First-principles data

Ga4PAsSb2 (P3m1, no. 156) by PET-MAD-S 1.6 (machine-learned potential) -> mean atomic volume 25.1 Å3/atom
Ta2N2PCl (Pc, no. 7), +2% equibiaxial strain in (010) by DFT (PBE) -> mean atomic volume 15.0 Å3/atom
Pb2LaNbO6 (Pmm2, no. 25), ε_[001] = -1%, uniaxial by DFT (PBE) -> mean atomic volume 18.2 Å3/atom
ZrTa2N3 (I4/mmm, no. 139) by SevenNet-0 (machine-learned potential) -> mean atomic volume 11.6 Å3/atom
MoSTe (R3m) by PBE+rVV10L -> mean atomic volume 21.4 Å3/atom
Fe2CoPd (I4/mmm, no. 139) by PET-OMat-S (machine-learned potential) -> mean atomic volume 12.7 Å3/atom
27R-silicon carbide (R3m, no. 160), +1% equibiaxial strain in (0001) by PET-OMat-S (machine-learned potential) -> mean atomic volume 10.7 Å3/atom [measured: unstrained SiC (27-layer polytype, R3m): volume 10.34 Å³/atom (diffraction)]
rock-salt ZrC (Fm-3m) by CHGNet 0.3.0 (machine-learned potential) -> mean atomic volume 13.1 Å3/atom [measured: volume 12.98 Å³/atom (298 K, diffraction)]